DFT results

formula; space group; measured; functional; volume [Å^3/atom]
tetragonal Co1 Cu1 Fe2 Pt4; P4mm, no. 99; -; DFT (r2SCAN); 13.7
rhombohedral N4 Na1 Zr3; R-3m, no. 166; -; DFT (r2SCAN); 12.7
Li4V7O12; C2/m; -; r2SCAN+U; 9.5
Li7Mg2; P-31m; -; DFT (r2SCAN); 20.9
orthorhombic indium(II) chloride (InCl2); Pnna, no. 52; -; r2SCANh; 31.8
monoclinic bismuth titanate (Bi4Ti3O12); Pc, no. 7; Bi4Ti3O12 (Fmmm): volume = 12.97 Å³/atom (diffraction); r2SCANh; 12.8
monoclinic Ca2 O8 Pd3; C2/m, no. 12; -; r2SCAN+U; 12.7
V3Mn2Ru; P4/mmm; -; r2SCAN+rVV10; 13.2